Calculated properties

According to DFT-PBEsol, Zr6ZnN [P-1] has a density of states within about 0.4 eV of the Fermi energy of 0.860 states/eV per atom. At the DFT-PBEsol level, a zinc dopant on a platinum site in Cu₃Pt₂ [C2/m] (1 in every 12 substituted) shows a substitutional energy of -0.64 eV. According to DFT (r2SCAN), the (101) surface of CaLaCo4P4 [P4/mmm] (14.2 Å film) has a work function φ of 4.55 eV. According to PET-OMat-S (machine-learned potential), Re substituting for Mo in Hf2MoFe3 [R-3m] (1 in 4) (remark: not the ground state) has a substitutional energy of -0.36 eV. According to hybrid DFT (HSE06), SrAu2AgZn2 [P-3m1] has a calculated energy gap of 0.00 eV. According to PET-OMAD-S (machine-learned potential), a neutral Ba vacancy in BaSrPt [P3m1] (27-atom cell, from the pure elements) has a ΔEf of 2.39 eV. At the WC level, the (110) surface of WRh [P4/mmm] (11.6 Å film) shows a density of states within about 0.2 eV of the Fermi energy of 0.799 states/eV per atom. According to PET-OMat-S (machine-learned potential), Ba₃Pd₂Zn₄ [C2/m] has a modulus of rigidity (Hill average) of 11.32 GPa, a polycrystalline Young's modulus (Hill) of 30.54 GPa, a Poisson's ratio νH in the Hill approximation of 0.348, a longitudinal wave velocity of the polycrystalline aggregate of 2.887 km/s, a polycrystalline shear wave velocity of 1.392 km/s and a Debye characteristic temperature from elastic data of 153.4 K. At the DFT-PBEsol level, the (110) surface of WIr2Ga [P4/mmm] (8.0 Å film) shows a work function φ of 4.88 eV. At the MS-B86bl level, a neutral tungsten vacancy defect in AgPt₆W [P4/mmm] (32-atom cell, chemical potentials of the pure elements) shows a ΔEf of 1.94 eV. According to vdW-DF2, the (112̄0) surface plane of lead hafnium oxide (PbHfO₃) [R3̄] (8.5 Å thin film) (remark: doubtful: it includes the strain energy of another functional's geometry) has a γ_surf of 0.81 J/m². At the hybrid DFT (HSE06) level, Sb substituting for Te (next to 3 Cd and 1 Zn) in CdZn4Se2Te3 [Cm] (1 in 9) (remark: doubtful) shows a total magnetization of the cell of 0.000 μ_B and a largest local magnetic moment (spin contribution) of 0.000 μ_B. According to DFT (r2SCAN), KN₂Ta [I4̄2d] has an a-axis length of 5.833 Å and a unit-cell edge length c of 8.628 Å. According to DFT (r2SCAN), the (100) surface plane of GaIrSc [Pnma] (9.5 Å thin film) has an average nearest-neighbor distance ⟨dNN⟩ of 2.560 Å, a slab thickness d between the centres of the outermost atoms of 8.750 Å and a minimum atomic pair distance r_min of 2.483 Å. At the DFT (r2SCAN) level, Al2PN [Cm] (remark: doubtful) shows a mh* (harmonic average over directions) of 0.704 m_0. According to DFT (r2SCAN), the (010) surface plane of Mo₃Nb₂Ta [Amm2] (6.4 Å thin film) has an average nearest-neighbor distance ⟨dNN⟩ of 2.548 Å, a slab thickness d between the centres of the outermost atoms of 4.917 Å and a minimum atomic pair distance r_min of 2.405 Å. At the DFT (LDA) level, AgAu₃Pd₂Pt₅ [Cm] shows a density of states within about 0.4 eV of the Fermi energy of 1.139 states/eV per atom. According to DFT (r2SCAN), a neutral sulfur vacancy defect (next to 4 Ni) in CoNi₅S₈ [I4̄m2] (28-atom supercell) has a density of states within about 0.4 eV of the Fermi energy of 0.516 states/eV per atom. At the DFT-PBEsol level, a molybdenum dopant on a tungsten site (15-fold site) in B₃CoW₃ [Cmcm] (1 in every 18 substituted) shows a density of states within about 0.4 eV of the Fermi energy of 0.428 states/eV per atom. According to DFT-PBEsol, Al₃In₂P₄Sb [Cm] (remark: doubtful) has a mh* (harmonic average over directions) of 0.241 m_0. According to hybrid DFT (HSE06), Al₃Zr₅ [I4/mcm] (remark: doubtful: it includes the strain energy of another functional's geometry) has a ΔEf of -0.41 eV/atom. In experiments on Al3Zr5 (I4/mcm), the formation enthalpy is -384 kJ/mol (Knudsen effusion). At the HSE06+D3(BJ) level, a (112̄0) slab of ordered Mg₀.₅Hg₀.₅I (film thickness ~8 Å, plane indexed on the ordered lattice, Cl replacing the outermost I atoms) shows an electron affinity χ of 2.76 eV. At the DFT-PBEsol level, SnPb2Ge2Si [Cm] shows a density of states within about 0.4 eV of the Fermi energy of 0.187 states/eV per atom and an enthalpy of mixing ΔH_mix from the Cm end members SnGe₄Si and SnPb₄Si of 52.82 meV per atom. At the hybrid DFT (HSE06) level, the (010) surface of Rb2ZrCl4Br2 [C2/m] (14.5 Å film) shows an average nearest-neighbor distance ⟨dNN⟩ of 2.726 Å, a slab thickness d between the centres of the outermost atoms of 14.44 Å and a minimum atomic pair distance r_min of 2.428 Å.